| Compound | Symmetry | System | experiment | Functional | Calculated bandgap energy [eV] |
|---|---|---|---|---|---|
| CoAl4 | R-3m | - | - | PBEsol | 0.0 |
| Zr2Ir | I4/mcm | +3% shear strain between [100] and [001] | unstrained Zr2Ir (I4/mcm): band gap = 0 eV (a metal, no gap) | HSE06 | 0.0 |
| TiRu2MoN4 | P3m1 | - | - | HSE06 | 0.0 |
| Mg6AlSn | Amm2 | - | - | HISS | 0.0 |
| SrInBi | P3m1 | - | - | HSE06 | 0.2 |
| CaO | - | ε_biax = -3% in the (111) plane, all other strains zero | unstrained CaO (Fm-3m): band gap = 6.9 eV (direct, from optical data) | HSE06 | 5.2 |
| NaAlAsH | P6_3mc | P = 12 GPa | - | HSE06 | 2.5 |
| PbHfO3 | R3m | - | PbHfO3 (perovskite, Pbam): band gap = 3.4 eV (optical measurement) | HSE06 | 4.1 |